How well do first-principles methods describe LuCoO3 (Pnma)?

Volume
- calculated, r2SCAN+U+rVV10: 11.62 Å³/atom
- lab: 10.01 Å³/atom (diffraction)